Calculated properties

formula & symmetry & functional & remark & E$_{f}$ [eV/atom] & lab value \\
\hline
ordered Hg$_{0.2}$Zn$_{0.8}$S & #119 & rev-vdW-DF2 & - & -0.77 & - \\
SrLi$_{2}$Al$_{3}$ & #191 & LAK & - & -0.19 & - \\
Mo$_{2}$BSi & #194 & SG4 & - & -0.40 & - \\
MoRh & #123 & PET-OMAD-S (machine-learned potential) & - & -0.19 & - \\
Ta$_{2}$NbWGe$_{2}$Si$_{6}$ & #107 & DFT-r2SCAN & - & -0.29 & - \\
LuSeF & P4/nmm & mBEEF & - & -2.88 & - \\
SrAgCuSi$_{2}$ & #119 & DFT-HSE06 & - & -0.28 & - \\
HfNbTi$_{2}$C$_{4}$ & #10 & DFT-HSE06 & doubtful: it includes the strain energy of another functional's geometry & -0.95 & - \\
Ge2C3 & C2/m & vdW-DF3-opt2 & doubtful: it includes the strain energy of another functional's geometry & 0.93 & - \\
SrAgLiGe2 & I-4m2 & AM05 & doubtful: it includes the strain energy of another functional's geometry & -0.43 & - \\
NbW3Al4 & Pm & MACE-MPA-0 (machine-learned potential) & - & -0.09 & - \\
Pt$_{8}$Ni$_{2}$ZnHg & #139 & DFT-HSE06 & - & -0.28 & - \\
chalcopyrite copper indium disulfide & - & AM05 & doubtful: it includes the strain energy of another functional's geometry & -0.45 & formation enthalpy = -0.574 eV per atom (give or take 0.034, from 902 to 1,110 K, by Knudsen-cell mass spectrometry) \\
MgSbS$_{2}$Cl & #12 & DFT-r2SCAN & - & -1.16 & - \\
Nb$_{2}$Mo$_{2}$CN$_{3}$ & #6 & SevenNet-l3i5 (machine-learned potential) & - & -0.59 & - \\
Al$_{2}$Ga$_{2}$SnAs$_{2}$Se & #5 & optB86b-vdW & doubtful: it includes the strain energy of another functional's geometry & -0.30 & - \\
Ti$_{6}$BSb$_{2}$ & #189 & DFT-HSE06 & - & -0.64 & - \\
Rh$_{3}$P$_{2}$ & #115 & DFT-HSE06 & - & -0.94 & - \\
VNbMoP3 & R3 & DFT-PBEsol & - & -0.91 & - \\
CsRbCu$_{2}$BrCl$_{3}$ & #8 & DFT-r2SCAN & - & -1.37 & - \\
IrCuAl$_{4}$ & #12 & DFT-HSE06 & - & -0.46 & - \\
GaAlNP & #160 & r2SCAN+SOC & - & -0.54 & - \\
Ni2AlGa & P4/mmm & PET-OMat-S (machine-learned potential) & - & -0.50 & - \\
AuIn$_{2}$ & #129 & r2SCAN+SOC & doubtful: it includes the strain energy of another functional's geometry & -0.06 & AuIn2 (Fm-3m): formation enthalpy = -18 kcal/mol (298.15 K) \\
Gd$_{2}$MnFe$_{2}$ & #71 & DFT-PBEsol & - & 0.03 & - \\
magnesium germanium nitride & #160 & DFT-PBEsol & - & -0.48 & - \\
CoMn$_{3}$B$_{2}$ & #42 & r2SCAN+rVV10 & - & -0.29 & - \\
ZnCdAl$_{2}$Br$_{8}$ & #1 & SevenNet-l3i5+D3(BJ) (machine-learned potential) & - & -1.13 & - \\
Mo2Si & P-3m1 & RPA@r2SCAN & - & 0.02 & - \\
BaSrB2O5 & P1 & DFT-PBEsol & - & -2.84 & - \\
Y2H2SOSe2 & Pm & DFT-PBEsol & - & -1.58 & - \\
CdPb$_{4}$S$_{2}$Se$_{3}$ & #44 & r2SCAN+SOC & doubtful: it includes the strain energy of another functional's geometry & -0.40 & - \\